Simulation summary

Crystal & Space group & experiment & Functional & Remark & Result \\
\hline
ruarsite (RuAsS) & - & density = 7.08 g/cm³ (arsenopyrite type, 298 K, X-ray density) & HSE06 hybrid DFT & - & calculated least direct gap 2.02 eV; density 7.24 g/cm³; energy above competing phases 12 meV/atom \\
ThTa2O7 & Cmcm & - & HSE06 hybrid DFT & - & calculated least direct gap 4.60 eV; calculated band gap with spin-orbit coupling 4.37 eV \\
frankdicksonite (barium fluoride) & - & smallest direct gap = 11.0 eV (fluorite, single crystal, Γ15-Γ1 interband transition, above exciton peak, reflection spectra), band gap = 11.0 eV (cubic fluorite), density = 4.83 g/cm³ (cubic, 298 K) & HSE06 hybrid DFT & - & calculated least direct gap 8.85 eV; calculated band gap with spin-orbit coupling 8.72 eV; density 4.87 g/cm³; energy above competing phases -913 meV/atom \\
BiTiO$_{3}$Cl & Pnma & - & HSE06 hybrid DFT & - & calculated least direct gap 4.33 eV; density 5.83 g/cm³; energy above competing phases 154 meV/atom \\
DySiO & R$\bar{3}$m & - & vdW-DF3-opt2 & 4f levels left out & calculated least direct gap 1.07 eV \\
BaS3 & P21212 & BaS3 (P-421m): optical gap = 2.6 eV (give or take 0.1, at room temperature, from a Tauc plot of transmittance, on a polycrystalline film), band gap = 2.6 eV (film, 295 K, optical transmission) & HSE06 hybrid DFT & - & calculated least direct gap 2.07 eV; calculated band gap with spin-orbit coupling 1.98 eV \\
magnesium pyrovanadate (Mg$_{2}$V$_{2}$O$_{7}$) & P$\bar{1}$ & - & HSE06 hybrid DFT & - & calculated least direct gap 4.25 eV \\
K$_{2}$Sn$_{3}$O$_{7}$ & Pnma & - & HSE06 hybrid DFT & - & calculated least direct gap 3.58 eV; calculated band gap with spin-orbit coupling 3.58 eV \\
Ag$_{2}$HgGeSeS$_{3}$ & Cm & - & HSE06 hybrid DFT & - & calculated least direct gap 1.04 eV; calculated band gap with spin-orbit coupling 1.04 eV \\
CdAl$_{4}$As$_{4}$Se & R3m & - & HSE06 hybrid DFT & - & calculated least direct gap 2.42 eV \\
RhAsSe & P2$_{1}$3 & - & HSE06 hybrid DFT & - & calculated least direct gap 1.95 eV; calculated band gap with spin-orbit coupling 1.48 eV \\
ZnIn$_{4}$P$_{4}$S & R3m & - & HSE06 hybrid DFT & - & calculated least direct gap 1.38 eV; calculated band gap with spin-orbit coupling 1.33 eV \\